| compound | space group | case | functional | bulk modulus B [GPa] | lab value |
|---|---|---|---|---|---|
| EuAuSi | I41md | - | r2SCAN | 80 | - |
| Ti2TaN3 | Immm | - | r2SCAN | 311 | - |
| LiNdSeS | R3m | - | r2SCAN | 43 | - |
| Ba2Bi2O2Se3 | C2/m | - | r2SCAN+rVV10 | 44 | - |
| ErCr2B6 | Immm | - | PBE | 237 | - |
| MgTiB | P6_3/mmc | without spin polarization | r2SCAN | 100 | - |
| TiReB | Cmcm | - | PBE | 274 | - |
| fluorite-type CuAl2 | - | - | PBE | 97 | CuAl2 (I4/mcm): bulk modulus = 117 GPa (powder, equation of state fit) |